DFT results

r²SCAN gives RhCo2 in Fd-3m, No. 227 a volume per atom of 12.2 A^3/atom.
vdW-DF3-opt2 gives YCoAl4 in Cmcm, No. 63 a volume per atom of 17.1 A^3/atom.
r²SCAN predicts that YbNi2Ge2 in I4/mmm, No. 139 (+1.5% uniaxial strain along [001]) has a volume per atom of 15.9 A^3/atom.
Stillinger-Weber (force field) gives Cd5Hg2Te7 in R3m (+3% biaxial strain in the (0001) plane) a volume per atom of 35.1 A^3/atom.
HSE06 predicts that Ba2SrO3 in C2/m (C2 order) has a volume per atom of 19.8 A^3/atom.
SevenNet-l3i5 (machine-learned potential) predicts that HfZr2Pt2NiAl3 in Cm has a volume per atom of 17.2 A^3/atom.
LDA predicts that Au5Cu3 in P4/mmm has a volume per atom of 14.4 A^3/atom.
PBEsol gives Sr2ZrTaO6 in Fm-3m a volume per atom of 13.5 A^3/atom.
EAM (force field) gives TiW7 in P4/mmm, No. 123 a volume per atom of 16.0 A^3/atom.
LDA gives CdTeSe2 in C2/m, No. 12 a volume per atom of 24.8 A^3/atom.
HSE06 predicts that Pb2MgSbP in Cmc21, No. 36 has a volume per atom of 28.4 A^3/atom.
PBEsol gives Ti5Mo in P6/mmm, No. 191 a volume per atom of 16.1 A^3/atom.
MACE-MPA-0 (machine-learned potential) gives Y4SnSbS2 in P2/m (-1.6% biaxial strain in the (010) plane) a volume per atom of 25.1 A^3/atom.
HSE06 predicts that Sr4AuCd3 in Pmm2, No. 25 has a volume per atom of 34.8 A^3/atom.
PBEsol predicts that Zr3Ga in Pm-3m, No. 221 has a volume per atom of 19.8 A^3/atom.
SCAN+rVV10 predicts that AgSb2Se4 in R-3m, No. 166 has a volume per atom of 24.9 A^3/atom.
r²SCAN+SOC predicts that RbVN2 in Fd-3m, No. 227 has a volume per atom of 17.6 A^3/atom.
LDA gives SrS3 in Aea2, No. 41 (+2.4% biaxial strain in the (001) plane) a volume per atom of 23.7 A^3/atom.
PET-MAD-S 1.6 (machine-learned potential) gives In3S4 in Fd-3m, No. 227 (+1% uniaxial strain along [001]) a volume per atom of 24.2 A^3/atom. Measurements on unstrained In3S4 (Fd-3m) find a volume of 22.02 Å³/atom (diffraction).
r²SCAN predicts that Hg3Zn2Te5 in R3m has a volume per atom of 32.7 A^3/atom.
PET-OMAD-S (machine-learned potential) predicts that wolframite-type InVO4 in P2/c has a volume per atom of 11.0 A^3/atom. Experimentally, InVO4 (Cmcm) has a volume of 13.53 Å³/atom (diffraction).
HSE06 gives YCo2Ge2 in I4/mmm, No. 139 a volume per atom of 15.4 A^3/atom.
PET-MAD-S 1.6 (machine-learned potential) predicts that RbZn2Cl5 in C2 has a volume per atom of 28.0 A^3/atom.
HSE06 gives ordered Sn0.5Ge0.5Se0.5Te0.5 in R3m, No. 160 (-1% biaxial strain in the (10-10) plane) a volume per atom of 27.3 A^3/atom.